Q: What does PET-MAD-S 1.6 (machine-learned potential) give for the (100) surface of Hf4ZrC5 (C2/m) (4.7 Å film)?
A: The γ_surf is 4.15 J m⁻².

Q: What does PBE give for neutral interstitial hydrogen in stishovite (SiO₂) (silicon-rich, 48 atoms/cell)?
A: The defect formation enthalpy ΔHf is 5.18 eV.

Task: estimate the r²SCAN result for Ga₃AlCd₂Se₈ (C2).
Answer: mean interatomic distance between gallium and its 4 nearest neighbouring atoms 2.422 Å and mean interatomic distance between aluminum and its 4 nearest neighbouring atoms 2.401 Å

Q: What does PBEsol give for Ta₂YLaO₈ (P1)?
A: The hole effective mass (harmonic mean over directions) is 2.058 m_e.

Task: estimate the PBEsol+D3(BJ) result for the (110) face of zinc-blende CuBr (slab thickness = 4.0 Å).
Answer: electron affinity χ 3.28 eV

Task: estimate the PET-OMat-S (machine-learned potential) result for Ru₃Fe (P6₃/mmc).
Answer: formation energy from the elements 0.06 eV atom⁻¹

Task: estimate the PBEsol result for the (010) face of AlBNP (Cm) (slab thickness = 6.1 Å).
Answer: ⟨dNN⟩ 1.714 Å, z_max − z_min of the slab's atomic positions 5.546 Å and minimum distance between any two atoms 1.428 Å

Task: estimate the PET-MAD-S 1.6 (machine-learned potential) result for CaBa₂F₆ (P3̄m1).
Answer: bulk modulus 65 GPa

Q: What does PBEsol give for ZrGe2 (Cmcm)?
A: The average volume per atom is 17.7 Å^3/atom.
Experiment gives it a volume of 17.78 Å³/atom (diffraction).

Q: What does RPBE+D3 give for Mg₂GeSiN₄ (Pc) (remark: doubtful: it includes the strain energy of another functional's geometry)?
A: The formation energy from the elements is -0.86 eV atom⁻¹.

Q: What does PET-OMat-S (machine-learned potential) give for the (112̄0) face of In₂PSb (P3m1) (slab thickness = 6.6 Å)?
A: The γ_surf is 0.35 J m⁻².

Q: What does PBEsol give for Ti₂Ag₄K₃CsTe₈ (Amm2) (remark: doubtful)?
A: The hole effective mass (harmonic mean over directions) is 0.738 m_e.

Task: estimate the PBE result for a neutral selenium vacancy defect (next to 1 Bi and 2 In) in a sheet of InBiSe₃ (20-atom cell, chemical potentials of the pure elements).
Answer: defect formation enthalpy ΔHf 1.84 eV

Q: What does PBE give for zinc-blende ZnS (F4̄3m) (remark: doubtful: it includes the strain energy of another functional's geometry)?
A: The formation energy from the elements is -0.80 eV atom⁻¹.
Measurements on it find a formation enthalpy of -205.2 kJ/mol (cubic, 298 K).

Q: What does PBE give for Ga3AlAsP2Sb (Cm)?
A: The calculated energy gap is 0.00 eV.

Q: What does PBE give for nickel-site copper in fluorite-type NiSi₂ (with 12.5% copper)?
A: The DOS near EF (about ±0.4 eV) is 0.307 states/eV per atom.

Q: What does PBE+D3(BJ) give for a sheet of MoReS4 (Cm) (1 layer)?
A: The cleavage energy is 0.58 J m⁻².

Task: estimate the RPBE result for the (111) face of face-centered cubic Co (slab thickness = 6.1 Å) (remark: doubtful).
Answer: magnetic moment 1.75 Bohr magnetons per atom

Q: What does PET-OMat-S (machine-learned potential) give for SnSi5C2 (P-42m)?
A: The maximum zone-centre phonon frequency ω_max of the modelled cell is 819.1 cm⁻¹.

Q: What does LDA give for the (001) face of OsO₂ (P4₂/mnm) (slab thickness = 8.0 Å)?
A: The work function φ is 4.42 eV.

Task: estimate the PBE+D3(BJ) result for WSeS (Cm).
Answer: calculated density 8.748 g/cm^3, ⟨dNN⟩ 2.446 Å, cell parameter a 12.59 Å, b lattice parameter 3.222 Å, c 5.562 Å and lattice parameter β (conventional cell) 97.09 degrees

Task: estimate the PBE result for the (10-10) surface of ScVC2 (R-3m) (4.4 Å film).
Answer: DOS near EF (about ±0.2 eV) 0.744 states/eV per atom

Task: estimate the PBEsol result for selenium-site arsenic in Ge₄SSeTe₂ (Pm) (on 1 of 4 sublattice sites).
Answer: calculated E_LUMO − E_HOMO 0.000 eV

Q: What does HSE06@PBE give for the (100) face of GaNO₄ (I4̄) (slab thickness = 4.5 Å)?
A: The IP is 9.20 eV.